Calculated properties

CrGeO₄ (Cmmm, no. 65) by r²SCAN, at 300 K with vibrations -> volume at 300 K with vibrations by r2SCAN 9.52 Å³ per atom
Sc₃AlSi₂ (Cmcm, no. 63) by r²SCAN, at 300 K with vibrations -> volume at 300 K with vibrations by r2SCAN 19.26 Å³ per atom
CaRh₆B₄ (P6/mmm, no. 191) by r²SCAN, at 300 K with vibrations -> volume at 300 K with vibrations by r2SCAN 13.93 Å³ per atom
Mn6Ga2C (P4/mmm) by r²SCAN, at 300 K with vibrations -> volume at 300 K with vibrations by r2SCAN 13.44 Å³ per atom
ScNi₂Al (Fm3̄m, no. 225) by r²SCAN, at 300 K with vibrations -> volume at 300 K with vibrations by r2SCAN 13.72 Å³ per atom
ScCo₂B₂ (I4/mmm, no. 139) by r²SCAN, at 300 K with vibrations -> volume at 300 K with vibrations by r2SCAN 10.23 Å³ per atom
ScAlB₃ (Cmcm, no. 63) by r²SCAN, at 300 K with vibrations -> volume at 300 K with vibrations by r2SCAN 10.03 Å³ per atom
V₈O₁₅ (P1̄, no. 2) by r²SCAN, at 300 K with vibrations -> volume at 300 K with vibrations by r2SCAN 10.02 Å³ per atom; vs experiment: volume = 9.90 Å³/atom (diffraction)